{"formula": "Ni₃CoLa₄Ca₂", "sg": "Cm", "case": "+1% (001) biaxial strain", "xc": "PBEsol", "remark": "without LO-TO splitting", "highest optical phonon frequency at Γ [cm^-1]": 166}
{"formula": "NbWAl", "sg": "Imma", "xc": "MS-PBEl", "remark": "doubtful: it includes the strain energy of another functional's geometry", "ΔE_f [eV per atom]": -0.1}
{"formula": "ScRbTe₂", "sg": "R3̄m", "case": "under uniaxial strain of -0.5% in the [11̄00] direction", "xc": "r2SCAN", "remark": "without LO-TO splitting", "highest optical phonon frequency at Γ [cm^-1]": 236}
{"formula": "NbScO₄", "sg": "C2/m", "xc": "r2SCAN+D3(BJ)-ATM", "cell volume per atom [Å³/atom]": 14}
{"formula": "zincblende ZnSe", "sg": "F4̄3m", "case": "under uniaxial strain of +0.75% in the [110] direction", "xc": "Stillinger-Weber (force field)", "cell volume per atom [Å³/atom]": 23, "experiment": "unstrained ZnSe (F-43m): volume = 22.76 Å³/atom (diffraction)"}
{"formula": "Cu₅Mg", "sg": "Cmmm", "xc": "EAM (force field)", "remark": "doubtful: it relaxed to a cell whose proportions differ from the given one's by over 8%", "Voigt–Reuss–Hill shear modulus [GPa]": 18.42, "modulus of elasticity (Hill average) [GPa]": 52.28, "isotropic Poisson ratio (VRH)": 0.419, "polycrystalline longitudinal elastic wave velocity v_l [km s⁻¹]": 4.415, "polycrystalline transverse sound velocity [km s⁻¹]": 1.649, "elastic Debye temperature θ_D [K]": 231.3}
{"formula": "PtPd₃Co₄", "sg": "I4/mmm", "xc": "PBEsol", "cell volume per atom [Å³/atom]": 13}
{"formula": "Ti₆O", "sg": "P3̄1m", "case": "under uniaxial strain of +1.2% in the [0001] direction", "xc": "PBEsol", "softest optical mode frequency at q = 0 (negative if unstable) [cm^-1]": 142.4}
{"formula": "Zn₅MgGeO₈", "sg": "Immm", "xc": "HSE06", "remark": "doubtful: it includes the strain energy of another functional's geometry", "energy relative to the composition-weighted average of Mg₆GeO₈ and Zn₆GeO₈ in their Fm3̄m forms [meV per atom]": -0.826}
{"formula": "LiYTe2", "sg": "P-3m1", "xc": "HSE06", "calculated smallest valence-to-conduction band gap at the same k-point [eV]": 2.507}
{"formula": "Ag3AuIn8", "sg": "Pm-3m", "xc": "LDA", "ΔE_f [eV per atom]": -0.1}
{"formula": "w-AlN", "case": "under uniaxial strain of +0.5% in the [0001] direction", "xc": "MEAM (force field)", "softest optical mode frequency at q = 0 (negative if unstable) [cm^-1]": 191.3}